Calculated properties

We ran r2SCAN+rVV10, from the elastic constants on tetragonal potassium gallium telluride (KGaTe2) (space group I4/mcm) and found that its longitudinal sound speed of a polycrystal is 3.03 km/s, its shear sound speed of a polycrystal is 1.80 km/s and its Debye temperature from the elastic constants is 186 K.

When tetragonal lanthanum vanadium nitride (La3V2N6) (space group I4/mmm) is calculated with r2SCAN, from the elastic constants, the longitudinal sound speed of a polycrystal is 6.53 km/s, the shear sound speed of a polycrystal is 3.65 km/s and the Debye temperature from the elastic constants is 498 K.

When Ca3Ni5Ga (space group P-1) is calculated with r2SCAN, from the elastic constants, the longitudinal sound speed of a polycrystal is 5.18 km/s, the shear sound speed of a polycrystal is 2.76 km/s and the Debye temperature from the elastic constants is 366 K.

We ran r2SCAN, from the elastic constants on hexagonal intermetallic Zr3Pd2CuGa3 (space group P-62m) and found that its longitudinal sound speed of a polycrystal is 4.98 km/s, its shear sound speed of a polycrystal is 2.35 km/s and its Debye temperature from the elastic constants is 316 K.

We ran r2SCAN, from the elastic constants on Li5CaYbBi3 (space group I4mm) and found that its longitudinal sound speed of a polycrystal is 3.29 km/s, its shear sound speed of a polycrystal is 2.03 km/s and its Debye temperature from the elastic constants is 231 K.

We ran r2SCAN+rVV10, from the elastic constants on CsRb2TaTe5 (space group P21) and found that its longitudinal sound speed of a polycrystal is 2.34 km/s, its shear sound speed of a polycrystal is 1.33 km/s and its Debye temperature from the elastic constants is 128 K.

We ran r2SCAN, from the elastic constants on SO3 (space group Cc) and found that its longitudinal sound speed of a polycrystal is 3.11 km/s, its shear sound speed of a polycrystal is 1.83 km/s and its Debye temperature from the elastic constants is 215 K.

When rhombohedral strontium manganese oxide (SrMnO2) (space group R-3m) is calculated with r2SCAN+U, from the elastic constants, the longitudinal sound speed of a polycrystal is 5.74 km/s, the shear sound speed of a polycrystal is 2.80 km/s and the Debye temperature from the elastic constants is 380 K.

When tetragonal thallium lead lanthanum selenide (TlPbLaSe6) (space group I4cm) is calculated with r2SCAN, from the elastic constants, the longitudinal sound speed of a polycrystal is 3.08 km/s, the shear sound speed of a polycrystal is 1.64 km/s and the Debye temperature from the elastic constants is 174 K.

When Tl2PdSnS4 (space group I4/mcm) is calculated with r2SCAN+rVV10, from the elastic constants, the longitudinal sound speed of a polycrystal is 2.95 km/s, the shear sound speed of a polycrystal is 1.52 km/s and the Debye temperature from the elastic constants is 168 K.

Experimentally, LiFeO2 (alloy, Fm-3m) has a Debye temperature of 592 K (calorimetric, T³ term of low-temperature heat capacity). When tetragonal LiFeO2 (lithium iron dioxide) (space group P4/mmm) is calculated with r2SCAN+U, from the elastic constants, the longitudinal sound speed of a polycrystal is 8.71 km/s, the shear sound speed of a polycrystal is 5.14 km/s and the Debye temperature from the elastic constants is 817 K.

When monoclinic SrP2O4F4 (space group C2/c) is calculated with r2SCAN+rVV10, from the elastic constants, the longitudinal sound speed of a polycrystal is 5.57 km/s, the shear sound speed of a polycrystal is 3.08 km/s and the Debye temperature from the elastic constants is 438 K.